compound & space group & case & experiment & functional & remark & result \\
\hline
tetragonal LiHf$_{2}$Ge$_{2}$ & P4/mbm & - & - & DFT-PBEsol & - & mean atomic volume 17.3 A^3/atom \\
orthorhombic RaSr$_{2}$PbTe$_{4}$ & Cmmm & temperature: 600, bands: hse06, doping: 21 & - & Boltzmann transport with scattering in proportion to the density of states (r2SCAN's bands fitted to HSE06's, with spin-orbit coupling) & - & S (n-type, 10²¹ cm⁻³, 600 K, 1/τ ∝ DOS) -13 μV K⁻¹; S (p-type, 10²¹ cm⁻³, 600 K, 1/τ ∝ DOS) 98 μV K⁻¹ \\
orthorhombic LiAlSi$_{3}$ & Pnma & - & - & DFT (r2SCAN) & - & G 45 GPa; elastic modulus 113 GPa \\
SnSe & Cmc21 & - & SnSe (Pnma): formation enthalpy -86.4 kJ/mol & hybrid DFT (HSE06) & - & heat of formation -0.43 eV atom⁻¹ \\
hexagonal tungsten monophosphide(20$\bar{2}$3) & P6$_{3}$/mmc & - & - & DFT (r2SCAN) & - & work function Φ 4.52 eV \\
cubic ordered Cd$_{0.25}$Zn$_{0.75}$S & P$\bar{4}$3m & - & - & DFT (r2SCAN) & - & hydrostatic piezoelectric coefficient d$_{h}$ 0.0 pC/N; highest piezoelectric charge constant in shear 4.6 pC/N; maximum thickness-shear electromechanical coupling coefficient k² 1.1 %; piezoelectric sensing figure of merit of a clamped film 2.4 GV/m \\
orthorhombic AgGe$_{2}$P$_{3}$ & Cmc2$_{1}$ & - & - & HSE06+D3 & - & magnetization M 0.00 μB/atom \\
orthorhombic PbLa$_{2}$O$_{5}$ & Pnma & - & - & DFT (r2SCAN) & - & heat of formation -2.71 eV atom⁻¹ \\
wurtzite InN & P63mc & - & - & HSE06 with spin-orbit coupling where it matters, averaged at 300 K & - & direction-averaged hole mass from HSE06 1.49 m_e \\
Mg4VO5 & R-3m & temperature: 300 & - & hybrid DFT (HSE06) & without scattering by spins & phonon thermal conductivity in the direction of highest conductivity at 300 K from HSE06 Boltzmann transport calculations 30.04 W m-1 K-1; HSE06-BTE average κ$_{lat}$ at 300 K with no isotope scattering 27.57 W m-1 K-1; lattice thermal conductivity along the a axis at 300 K from the Boltzmann transport equation with HSE06 30.04 W m-1 K-1; lattice thermal conductivity κ$_{b}$ at 300 K from HSE06 BTE calculations 30.04 W m-1 K-1; c-axis κ$_{l}$ at T = 300 K obtained by solving the BTE at the HSE06 level 16.10 W m-1 K-1 \\
monoclinic ordered InSe$_{0.25}$S$_{0.75}$ & Cc & - & - & r2SCAN+rVV10 & - & magnetization M 0.00 μB/atom \\
tetragonal Cs$_{3}$As$_{6}$P & P4$_{1}$ & - & - & r2SCAN+rVV10 & - & magnetization M 0.00 μB/atom \\
rhombohedral SrTaN$_{2}$ & R$\bar{3}$m & - & - & r2SCAN, from the optical spectrum & - & intraband plasma frequency 5.08 eV \\
Ga7AsN8 & Cmc21 & carriers: electrons & - & HSE06 with spin-orbit coupling where it matters, over all directions & - & CBM effective mass 0.66 m_e \\
LiCaTiWO6 & R3 & - & - & r2SCAN+rVV10 & - & plasma frequency for light polarized along a 3.50 eV; b-axis plasma energy ħω_p 3.50 eV; ω$_{p}$ (E ∥ c) 3.71 eV; maximum directional plasma frequency ω$_{p}$,max 3.71 eV \\
trigonal AcZrNbO$_{6}$ & P312 & - & - & PBE0 & - & electronic part of the relative permittivity (ε$_{el}$) 3.90; lowest optical phonon frequency at Γ 77 cm⁻¹; highest phonon frequency at Γ with the non-analytical term correction 736 cm⁻¹ \\
monoclinic Ca$_{4}$HoO(BO$_{3}$)$_{3}$ & Cm & - & - & DFT (r2SCAN) & - & incompressibility 111 GPa \\
cubic CuIn$_{2}$S$_{4}$ & Fd$\bar{3}$m & - & - & phonons alone in r2SCAN, at 300 K & - & electron MFP at 300 K from r²SCAN 6.8 nm \\
Cs3KHf2O6 & P-1 & - & - & DFT (r2SCAN) & - & mean atomic volume 20.6 A^3/atom \\
tetragonal Cd$_{4}$BeS$_{5}$ & I$\bar{4}$ & - & - & hybrid DFT (HSE06) & - & calculated minimum direct band gap 2.60 eV \\
hexagonal Re$_{3}$Ru$_{2}$OsB$_{9}$ & P$\bar{6}$2m & - & - & r2SCAN, with independent particles & - & Im(ñ) of the film at 248 nm 2.64; n$_{film}$(248 nm) 2.78 \\
cubic Pt$_{6}$AlSn & Fm$\bar{3}$m & - & - & DFT (r2SCAN) & - & magnetization M 0.00 μB/atom \\
monoclinic AgAuSiSe$_{3}$ & Cc & - & - & perturbation theory (r2SCAN) & - & high-frequency dielectric constant ε$_{∞}$ used in the AMSET calculation 7.8 \\
orthorhombic Ag$_{3}$TaS$_{4}$(120) & Pmn2$_{1}$ & - & - & r2SCAN+rVV10 & - & γ$_{surf}$ 0.30 J/m² \\
Sr7Mn4O15 & P21/c & temperature: 600 & - & r2SCAN+U & - & four-phonon scattering fraction for heat-carrying modes at 600 K from the Boltzmann transport equation with r2SCAN+U 19.5 %; r2SCAN+U BTE phonon MFP at 50% thermal conductivity accumulation at 600 K 6.3 nm \\
rhombohedral TaV$_{3}$O$_{6}$ & R3 & - & - & r2SCAN+U+rVV10 & - & heat of formation -2.65 eV atom⁻¹ \\
cubic TmMgS$_{2}$(100) & Fd$\bar{3}$m & - & - & DFT (r2SCAN) & - & work function Φ 2.15 eV \\
rhombohedral lithium aluminium oxide & R$\bar{3}$m & temperature: 300 & LiAlO2 (P41212): thermal conductivity 13.5 W/(m K) (300 K, experimental value quoted from Ortiz et al.) & Boltzmann equation in PET-MAD, on a structure that the potential relaxed and DFT didn't & - & proportion of lattice thermal conductivity due to interband phonon tunnelling at 300 K (Boltzmann transport, machine-learned interatomic potential) 1.86 %; relative weight of the four-phonon channel in the scattering of phonons that carry heat, from MLIP-based Boltzmann transport at 300 K 14.2 %; Λ at κ$_{cum}$/κ$_{L}$ = 0.5 (MLP-based phonon BTE, 300 K) 15.3 nm; κ$_{L}$ along a at 300 K (MLIP, BTE) 29.97 W m-1 K-1; lattice thermal conductivity along the b axis at 300 K from the Boltzmann transport equation with a machine-learning potential 29.97 W m-1 K-1; κ$_{L}$,c(300 K) from MLIP + phonon BTE 10.53 W m-1 K-1 \\
Mg2Hf2ZrH10 & R-3m & - & - & DFT (r2SCAN) & - & heat of formation -0.46 eV atom⁻¹ \\
monoclinic K$_{2}$Cu$_{2}$(SeO$_{3}$)$_{3}$ & C2/m & - & - & r2SCAN+U & - & maximum local moment m$_{max}$ 0.70 μ_B; saturation magnetic polarisation J$_{s}$ 0.00 T; lowest energy among non-FM spin configurations, referenced to FM -18 meV per magnetic atom \\
trigonal Ti$_{9}$O$_{2}$N$_{4}$ & P$\bar{3}$c1 & - & - & r2SCAN, for the best-conducting or the mean polarisation & above a zero of ε1 at 0.59 eV that is too damped to count & energy of the lowest-lying plasmon mode for the most conducting or the mean polarization 13.74 eV \\
triclinic CuAl$_{3}$SiAs$_{4}$Se & P1 & - & - & hybrid DFT (HSE06) & - & calculated band-gap energy 1.82 eV \\